Gd2OsAg in P4/mmm was studied in DFT (r2SCAN), where its shear modulus equals 36 GPa and its Young's modulus E equals 93 GPa.

Within r2SCAN+U, delafossite CuRhO2 in R-3m is found to have a shear modulus of 46 GPa and a Young's modulus E of 127 GPa.

Within DFT (r2SCAN), rhombohedral CaTaN2 in No. 166 is found to have a shear modulus of 158 GPa and a Young's modulus E of 380 GPa.

Within r2SCAN+D4, trigonal HfSeS in No. 156 is found to have a shear modulus of 23 GPa and a Young's modulus E of 56 GPa.

Within DFT (r2SCAN), zinc blende BN is found to have a shear modulus of 403 GPa and a Young's modulus E of 901 GPa. In experiments on it, the shear modulus is 399 GPa (zincblende, single crystal, Brillouin scattering) and the Young's modulus is 900 GPa (cubic, polycrystal, 298 K, binderless sintered, grain size 2-12 um).

trigonal Li3Cu4Al2 in No. 164 was studied in DFT (r2SCAN), where its shear modulus equals 42 GPa and its Young's modulus E equals 107 GPa.

Within DFT (r2SCAN), rhombohedral In3Se2S2 in No. 166 is found to have a shear modulus of 14 GPa and a Young's modulus E of 37 GPa.

Within r2SCAN+rVV10, monoclinic Mg2Si2As3P in No. 5 is found to have a shear modulus of 33 GPa and a Young's modulus E of 85 GPa.

rhombohedral CoAl3O6 in No. 146 was studied in DFT (r2SCAN), where its shear modulus equals 164 GPa and its Young's modulus E equals 405 GPa.

Within r2SCAN+U, orthorhombic MnFeSiO4 in No. 62 is found to have a shear modulus of 51 GPa and a Young's modulus E of 135 GPa.

Within DFT (r2SCAN), PtPb2 in Fm-3m is found to have a shear modulus of 16 GPa and a Young's modulus E of 45 GPa.

Within DFT (r2SCAN), orthorhombic Hg2ZnSe3 in No. 44 is found to have a shear modulus of 18 GPa and a Young's modulus E of 48 GPa.

monoclinic MgTi4O9 in No. 12 was studied in DFT (r2SCAN), where its shear modulus equals 59 GPa and its Young's modulus E equals 160 GPa.

Within DFT (r2SCAN), rhombohedral CdGa10O16 in No. 160 is found to have a shear modulus of 71 GPa and a Young's modulus E of 188 GPa.

Within DFT (r2SCAN), tetragonal Ba3SnO5 in No. 140 is found to have a shear modulus of 36 GPa and a Young's modulus E of 91 GPa.

triclinic Na2Ni7O14 in No. 2 was studied in r2SCAN+U, where its shear modulus equals 40 GPa and its Young's modulus E equals 100 GPa.